Computed values

| crystal | space group | theory | result | observed |
|---|---|---|---|---|
| tetragonal YTiGe | #129 | DFT (PBEsol) | volume 20.4 Å³/atom | volume = 20.85 Å³/atom (diffraction) |
| rhombohedral HfTi3C2S3 | #160 | r2SCAN meta-GGA | density 5.47 g/cm³; energy above competing phases 159 meV/atom; cohesive energy 6.25 eV/atom; states at Fermi level 0.58 per eV per atom | - |
| KNaBaCu4O8 | Amm2 | r2SCAN+U | shear modulus 18 GPa; Young's modulus 50 GPa | - |
| trigonal Co2NiAl3 | #164 | r2SCAN meta-GGA | net magnetic moment 0.26 μB/atom | - |
| Sc2W3O12 | Pbcn | r2SCAN+rVV10 | formation energy -2.79 eV/atom | formation enthalpy = -4657 kJ/mol |
| Mg3VS4 | R-3m | r2SCAN+rVV10 | net magnetic moment 0.00 μB/atom | - |
| orthorhombic Tl3AgI4 | #59 | r2SCAN+rVV10 | shear modulus 6 GPa; Young's modulus 15 GPa | - |
| tetragonal Ca2YAl3Hf2O12 | #142 | HSE06 hybrid DFT | calculated least direct gap 6.45 eV | - |
| tetragonal Gd2YAl3Si2O10N2 | #88 | r2SCAN meta-GGA | bulk modulus 189 GPa | - |
| cubic YSc3C3 | #198 | r2SCAN+rVV10 | bulk modulus 100 GPa | - |
| cubic Mg24Zn7RuO32 | #221 | r2SCAN meta-GGA | net magnetic moment 0.00 μB/atom | - |
| tetragonal BaMg2Al2N4 | #83 | r2SCAN meta-GGA | formation energy -1.22 eV/atom | - |
| hexagonal BaHfSi3O9 | #173 | r2SCAN meta-GGA | formation energy -3.29 eV/atom | - |
| orthorhombic ZnInAl4As5Te | #26 | HSE06 hybrid DFT | calculated band gap 2.20 eV | - |
| (211)-oriented orthorhombic SrCaI4 surface | #19 | r2SCAN+rVV10 | surface energy 0.26 J/m2 | - |
| rhombohedral Na3V(SO4)3 | #148 | r2SCAN meta-GGA | shear modulus 22 GPa; Young's modulus 55 GPa | - |
| trigonal Cu9Pb2Sn8 | #164 | r2SCAN meta-GGA | net magnetic moment 0.00 μB/atom | - |
| triclinic Mn2O2(SeO3) | #2 | r2SCAN+U+rVV10 | largest atomic moment 3.28 μB; magnetisation 0.00 T; lead of parallel spins over the best other order -13 meV per magnetic atom | - |
| monoclinic Mg4BeGa6Al4Te20 | #5 | r2SCAN meta-GGA | formation energy -0.61 eV/atom | - |
| chalcopyrite MgSnAs2 | - | r2SCAN meta-GGA | net magnetic moment 0.00 μB/atom | - |
| monoclinic KAlGeO4 | #4 | r2SCAN meta-GGA | shear modulus 27 GPa; Young's modulus 67 GPa | - |
| orthorhombic CrPt4Ga2 | #62 | r2SCAN meta-GGA | net magnetic moment 0.00 μB/atom | - |
| rhombohedral Tl(OH)F2 | #160 | r2SCAN+rVV10 | volume 13.2 Å³/atom | - |
| (213)-oriented tetragonal Zn3In3As4Te2 surface | #115 | r2SCAN+rVV10 | surface energy 0.66 J/m2 | - |